Computed values

Task: estimate the BLYP result for tetragonal LaBiAl2O6 [No. 121] (remark: doubtful).
Answer: hole effective mass (harmonic mean over directions) 1.323 m_e

Task: estimate the PBEsol result for monoclinic In4Ga2P3As3 [No. 8] (-2% [001] uniaxial strain) (remark: doubtful: the gap is so narrow that the bands may be inverted).
Answer: hole effective mass (harmonic mean over directions) 0.061 m_e

Task: estimate the LDA result for Mg2CdZn2O5 [R3m] (+0.75% biaxial strain in the (10-10) plane).
Answer: hole effective mass (harmonic mean over directions) 0.530 m_e, strain energy 0.786 meV per atom and average of the two in-plane principal stresses (tension taken as positive) 1.375 GPa

Q: What does r²SCAN give for tetragonal YSc2InN4 [No. 139] (shear strain of +2.25% between the [110] and [001] directions) (remark: doubtful)?
A: The hole effective mass (harmonic mean over directions) is 0.456 m_e.

Task: estimate the LAK result for Ge2ZrTiO6 [Fm-3m] (remark: doubtful).
Answer: hole effective mass (harmonic mean over directions) 1.630 m_e

Q: What does r²SCAN give for LiAlTi2O6 [Pmm2] (remark: doubtful)?
A: The hole effective mass (harmonic mean over directions) is 3.502 m_e.

Q: What does optB88-vdW give for Ruddlesden–Popper Sr3Ti2O7 [I4/mmm] (-1.6% uniaxial strain along [110])?
A: The hole effective mass (harmonic mean over directions) is 1.439 m_e.

Q: What does r²SCAN give for tetragonal ordered Sc0.5Al0.5N [No. 123]?
A: The hole effective mass (harmonic mean over directions) is 0.327 m_e.

Q: What does PBEsol give for cubic calcium hafnate (pressure: 9 GPa) (remark: doubtful)?
A: The hole effective mass (harmonic mean over directions) is 1.196 m_e.

Q: What does SCAN give for trigonal Pb4Nb2O9 [No. 164] (pressure: 4 GPa)?
A: The hole effective mass (harmonic mean over directions) is 1.606 m_e.

Q: What does WC give for monoclinic hafnium oxide (pressure: 6 GPa) (remark: doubtful)?
A: The hole effective mass (harmonic mean over directions) is 1.666 m_e.

Q: What does PBE give for tetragonal GaZrTaO6 [No. 102] (pressure: 7.5 GPa)?
A: The hole effective mass (harmonic mean over directions) is 1.901 m_e.

Q: What does PBE+D3(BJ) give for In3GaSe2S2 [P3m1]?
A: The hole effective mass (harmonic mean over directions) is 0.290 m_e.

Task: estimate the PBE+D3(BJ) result for 2H-tungsten diselenide (biaxially strained by +1% in the (0001) plane, cell otherwise fixed).
Answer: hole effective mass (harmonic mean over directions) 0.794 m_e, strain energy 2.778 meV per atom and average of the two in-plane principal stresses (tension taken as positive) 2.280 GPa
Measurements on WSe2 (1H monolayer, P63/mmc) find a hole mass of 0.4 m_e (monolayer, doped, scanning SET compressibility).

Task: estimate the r²SCAN result for monoclinic ZrGeSiO6 [No. 3] (in the TiGeSiO6 lattice) (remark: doubtful).
Answer: hole effective mass (harmonic mean over directions) 2.502 m_e

Task: estimate the mBJ+SOC result for rhombohedral NaYbSe2 [No. 166] (remark: 4f levels left out).
Answer: hole effective mass (harmonic mean over directions) 0.521 m_e

Q: What does PBEsol+D3(BJ)-ATM give for trigonal CaMg2Bi2 [No. 164]?
A: The hole effective mass (harmonic mean over directions) is 0.115 m_e, the arithmetic mean of the Voigt and Reuss shear moduli is 26.16 GPa, the E_Hill is 65.03 GPa, the C11 is 78.89 GPa and the C12 is 29.30 GPa.
Experimentally, it has a hole mass of 0.46 m_e (single crystal, density-of-states mass from room-temperature Seebeck and Hall data).

Task: estimate the PBEsol result for trigonal KTlSnF6 [No. 156] (remark: doubtful).
Answer: hole effective mass (harmonic mean over directions) 2.671 m_e

Task: estimate the LDA result for baddeleyite (zirconia) (+2% [001] uniaxial strain) (remark: doubtful).
Answer: hole effective mass (harmonic mean over directions) 2.574 m_e

Task: estimate the GLLB-SC result for cubic CsSnBr3 [Pm-3m] (+1% biaxial strain in the (110) plane, other dimensions held).
Answer: hole effective mass (harmonic mean over directions) 0.097 m_e

Task: estimate the rev-vdW-DF2 result for monoclinic PbSn3O4 [No. 8] (pressure: 1 GPa).
Answer: hole effective mass (harmonic mean over directions) 1.145 m_e

Q: What does r²SCAN give for monoclinic Ga2Al3Sb2As3 [No. 8]?
A: The hole effective mass (harmonic mean over directions) is 0.198 m_e.

Q: What does PBEsol give for cubic Cu2Se (copper(I) selenide) [No. 224] (remark: doubtful)?
A: The hole effective mass (harmonic mean over directions) is 0.691 m_e.
Experimentally, Cu2Se (α, Fm-3m) has a hole mass of 0.5 m_e.

Task: estimate the optB86b-vdW result for SiGe5N8 [Pm] (remark: doubtful).
Answer: hole effective mass (harmonic mean over directions) 7.001 m_e

Task: estimate the PBE result for tetragonal TiSiO4 (titanium orthosilicate) [No. 109] (-1.5% biaxial strain parallel to (100)).
Answer: hole effective mass (harmonic mean over directions) 1.671 m_e, strain energy 8.453 meV per atom and average of the two in-plane principal stresses (tension taken as positive) -9.787 GPa

Task: estimate the PBEsol result for ilmenite-type magnesium metagermanate.
Answer: hole effective mass (harmonic mean over directions) 1.998 m_e

Q: What does PBEsol give for ilmenite magnesium metastannate (-0.5% biaxial strain parallel to (0001))?
A: The hole effective mass (harmonic mean over directions) is 1.775 m_e, the strain energy is 0.727 meV per atom and the average of the two in-plane principal stresses (tension taken as positive) is -1.783 GPa.

Q: What does GLLB-SC give for hexagonal ordered Mo0.5W0.5S2 [No. 187] (biaxially strained by +1.6% in the (0001) plane, cell otherwise fixed)?
A: The hole effective mass (harmonic mean over directions) is 0.719 m_e.

Task: estimate the PBE+D3(BJ) result for CdI2-type magnesium iodide (+1.2% biaxial strain parallel to (0001)).
Answer: hole effective mass (harmonic mean over directions) 0.608 m_e, strain energy 1.671 meV per atom and average of the two in-plane principal stresses (tension taken as positive) 0.676 GPa

Q: What does rev-vdW-DF2 give for orthorhombic germanium selenide (-3% [001] uniaxial strain)?
A: The hole effective mass (harmonic mean over directions) is 0.277 m_e, the strain energy is 1.311 meV per atom and the σ (uniaxial, tension positive) is -0.577 GPa.

Q: What does PBE give for cubic Ba2ZrTiO6 [No. 225] (-0.5% [111] uniaxial strain) (remark: doubtful)?
A: The hole effective mass (harmonic mean over directions) is 1.244 m_e.

Task: estimate the LDA result for rhombohedral HfSSe [No. 160] (remark: doubtful: the gap is so narrow that the bands may be inverted).
Answer: hole effective mass (harmonic mean over directions) 0.293 m_e